{"formula": "zinc-blende ZnSe", "sg": "F-43m", "case": "+2.4% biaxial strain in the (001) plane", "xc": "GGA-PBEsol", "mass per unit volume [g/cm^3]": 5.256, "mean nearest-neighbour (NN) spacing [Å]": 2.457, "minimum first-shell coordination distance d_min of Se [Å]": 2.457, "first-shell Se bond distance (max.) [Å]": 2.457, "ε_⊥ (normal to the (001) plane) [%]": -2.934, "experiment": "unstrained ZnSe (F-43m): density = 5.27 g/cm³ (Irtran 4)"}
{"formula": "BN (boron nitride)", "sg": "F-43m", "case": "+2.4% uniaxial strain along [110]", "xc": "GGA-PBEsol", "mass per unit volume [g/cm^3]": 3.456, "mean nearest-neighbour (NN) spacing [Å]": 1.559, "minimum first-shell coordination distance d_min of B [Å]": 1.559, "first-shell B bond distance (max.) [Å]": 1.582, "average Poisson strain [%]": -0.269, "experiment": "unstrained BN (cubic (c-BN), F-43m): density = 3.49 g/cm³"}
{"formula": "defect chalcopyrite zinc thiogallate", "xc": "GGA-PBEsol", "mass per unit volume [g/cm^3]": 3.880, "mean nearest-neighbour (NN) spacing [Å]": 2.290, "lattice constant a [Å]": 5.255, "lattice constant c [Å]": 10.32, "mean distance between the zinc site and the 4 closest atoms [Å]": 2.327, "experiment": "density = 3.8 g/cm³ (thiogallate), a = 5.274, c = 10.44 Å (defect chalcopyrite, 298 K, structure assignment uncertain)"}
{"formula": "zirconium ruthenium platinum silicide (ZrRuPtSi2)", "sg": "I-4m2", "xc": "r²SCAN", "mass per unit volume [g/cm^3]": 9.458, "mean nearest-neighbour (NN) spacing [Å]": 2.481, "lattice constant a [Å]": 3.960, "lattice constant c [Å]": 9.931, "mean distance between the platinum site and the 4 closest atoms [Å]": 2.386}
{"formula": "lithium thallium germanide (LiTlGe)", "sg": "F-43m", "xc": "GGA-PBEsol", "mass per unit volume [g/cm^3]": 7.108, "mean nearest-neighbour (NN) spacing [Å]": 2.782, "lattice constant a [Å]": 6.426, "mean distance between the thallium site and the 4 closest atoms [Å]": 2.782}
{"formula": "3R-silver indium oxide", "xc": "GGA-PBEsol", "mass per unit volume [g/cm^3]": 7.241, "mean nearest-neighbour (NN) spacing [Å]": 2.091, "lattice constant a [Å]": 3.279, "lattice constant c [Å]": 18.82, "mean distance between the silver site and the 2 closest atoms [Å]": 2.062, "experiment": "a = 3.277, c = 18.887 Å (3-layer polytype, powder XRD)"}
{"formula": "B1 barium telluride", "case": "-2% biaxial strain in the (110) plane", "xc": "GGA-PBEsol", "mass per unit volume [g/cm^3]": 5.376, "mean nearest-neighbour (NN) spacing [Å]": 3.405, "minimum first-shell coordination distance d_min of Te [Å]": 3.405, "first-shell Te bond distance (max.) [Å]": 3.467, "ε_⊥ (normal to the (110) plane) [%]": 1.562, "experiment": "unstrained BaTe (Fm-3m): density = 5.13 g/cm³ (298 K)"}
{"formula": "intermetallic Rh3Ag", "sg": "P4/mmm", "xc": "GGA-PBEsol", "remark": "doubtful", "mass per unit volume [g/cm^3]": 12.11}
{"formula": "ordered SrTe0.25S0.75", "sg": "Pm-3m", "xc": "GGA-PBEsol", "mass per unit volume [g/cm^3]": 4.069, "mean nearest-neighbour (NN) spacing [Å]": 3.083, "lattice constant a [Å]": 6.166, "mean S–neighbor distance (6 nearest neighbors) [Å]": 3.083, "mean Te–neighbor distance (6 nearest neighbors) [Å]": 3.083}
{"formula": "copper lanthanum oxide (CuLaO2)", "sg": "C2/m", "xc": "r²SCAN", "mass per unit volume [g/cm^3]": 5.382, "mean nearest-neighbour (NN) spacing [Å]": 1.964, "mean La–neighbor distance (6 nearest neighbors) [Å]": 2.443}
{"formula": "InP (indium(III) phosphide)", "case": "-1.5% biaxial strain in the (001) plane", "xc": "GGA-PBEsol", "mass per unit volume [g/cm^3]": 4.827, "mean nearest-neighbour (NN) spacing [Å]": 2.536, "minimum first-shell coordination distance d_min of In [Å]": 2.536, "first-shell In bond distance (max.) [Å]": 2.536, "ε_⊥ (normal to the (001) plane) [%]": 1.651, "experiment": "unstrained InP (zincblende, F-43m): density = 4.8 g/cm³"}
{"formula": "O3-NaO2Rh", "xc": "GGA-PBEsol", "mass per unit volume [g/cm^3]": 6.118, "mean nearest-neighbour (NN) spacing [Å]": 2.138, "lattice constant a [Å]": 3.122, "lattice constant c [Å]": 15.23, "mean distance between the rhodium site and the 6 closest atoms [Å]": 2.060, "experiment": "a = 3.097, c = 15.527 Å (diffraction)"}
{"formula": "zinc-blende GeC", "sg": "F-43m", "xc": "GGA-PBEsol", "mass per unit volume [g/cm^3]": 5.915, "mean nearest-neighbour (NN) spacing [Å]": 1.976, "mean Ge–neighbor distance (4 nearest neighbors) [Å]": 1.976, "mean C–neighbor distance (4 nearest neighbors) [Å]": 1.976}
{"formula": "ceria (cerium(IV) oxide)", "case": "+0.75% biaxial strain in the (001) plane", "xc": "r²SCAN", "mass per unit volume [g/cm^3]": 7.045, "mean nearest-neighbour (NN) spacing [Å]": 2.362, "minimum first-shell coordination distance d_min of O [Å]": 2.362, "first-shell O bond distance (max.) [Å]": 2.362, "ε_⊥ (normal to the (001) plane) [%]": -0.430, "experiment": "unstrained CeO2 (Fm-3m): density = 7.3 g/cm³ (given as specific gravity)"}
{"formula": "beta-lithium nitride", "xc": "r²SCAN", "mass per unit volume [g/cm^3]": 1.714, "mean nearest-neighbour (NN) spacing [Å]": 2.046, "lattice constant a [Å]": 3.524, "lattice constant c [Å]": 6.275, "mean distance between the nitrogen site and the 11 closest atoms [Å]": 2.185, "experiment": "a = 3.552, c = 6.311 Å (β); Li3N (hexagonal, P6/mmm): density = 1.27 g/cm³ (298 K)"}
{"formula": "zircon-type lutetium arsenate", "xc": "GGA-PBEsol", "mass per unit volume [g/cm^3]": 6.859, "mean nearest-neighbour (NN) spacing [Å]": 1.798, "lattice constant a [Å]": 6.975, "lattice constant c [Å]": 6.249, "experiment": "a = 6.949, c = 6.227 Å (diffraction)"}
{"formula": "altaite (lead(II) telluride)", "case": "+0.5% biaxial strain in the (001) plane", "xc": "GGA-PBEsol", "mass per unit volume [g/cm^3]": 8.232, "mean nearest-neighbour (NN) spacing [Å]": 3.221, "minimum first-shell coordination distance d_min of Te [Å]": 3.221, "first-shell Te bond distance (max.) [Å]": 3.238, "ε_⊥ (normal to the (001) plane) [%]": -0.038, "experiment": "unstrained PbTe (altaite, Fm-3m): density = 8.2 g/cm³ (specific gravity)"}
{"formula": "intermetallic AgCuRu", "sg": "P3m1", "xc": "GGA-PBEsol", "mass per unit volume [g/cm^3]": 10.89, "mean nearest-neighbour (NN) spacing [Å]": 2.614, "lattice constant a [Å]": 2.681, "lattice constant c [Å]": 6.673, "mean distance between the ruthenium site and the 12 closest atoms [Å]": 2.698}
{"formula": "potassium lithium antimonide (KLi2Sb)", "sg": "Fm-3m", "xc": "r²SCAN", "mass per unit volume [g/cm^3]": 3.114, "mean nearest-neighbour (NN) spacing [Å]": 3.116, "lattice constant a [Å]": 7.196, "mean distance between the potassium site and the 8 closest atoms [Å]": 3.116}
{"formula": "rutile-type silicon dioxide", "xc": "GGA-PBEsol", "mass per unit volume [g/cm^3]": 4.228, "mean nearest-neighbour (NN) spacing [Å]": 1.768, "lattice constant a [Å]": 4.194, "lattice constant c [Å]": 2.683, "minimum pair distance r_min around Si sites [Å]": 1.768, "experiment": "density = 4.287 g/cm³ (stishovite), a = 4.18 Å (stishovite, 296 K, X-ray diffraction)"}
{"formula": "Heusler Cu2InTi", "sg": "Fm-3m", "xc": "GGA-PBEsol", "mass per unit volume [g/cm^3]": 8.211, "mean nearest-neighbour (NN) spacing [Å]": 2.670, "lattice constant a [Å]": 6.166, "mean distance between the indium site and the 8 closest atoms [Å]": 2.670, "experiment": "a = 6.222 Å (Cu2MnAl type)"}
{"formula": "TaMo2", "sg": "P-3m1", "xc": "GGA-PBEsol", "mass per unit volume [g/cm^3]": 12.91, "mean nearest-neighbour (NN) spacing [Å]": 2.732, "lattice constant a [Å]": 4.466, "lattice constant c [Å]": 2.777, "mean distance between the tantalum site and the 8 closest atoms [Å]": 2.755}
{"formula": "rock-salt niobium(IV) carbide", "case": "-1.2% uniaxial strain along [110]", "xc": "GGA-PBEsol", "mass per unit volume [g/cm^3]": 7.957, "mean nearest-neighbour (NN) spacing [Å]": 2.217, "minimum first-shell coordination distance d_min of C [Å]": 2.217, "first-shell C bond distance (max.) [Å]": 2.228, "average Poisson strain [%]": 0.299, "experiment": "unstrained NbC (Fm-3m): density = 7.78 g/cm³ (theoretical density)"}
{"formula": "nickel silver silicide (Ni2AgSi)", "sg": "Fm-3m", "xc": "GGA-PBEsol", "mass per unit volume [g/cm^3]": 8.650, "mean nearest-neighbour (NN) spacing [Å]": 2.509, "lattice constant a [Å]": 5.794, "mean distance between the silicon site and the 8 closest atoms [Å]": 2.509}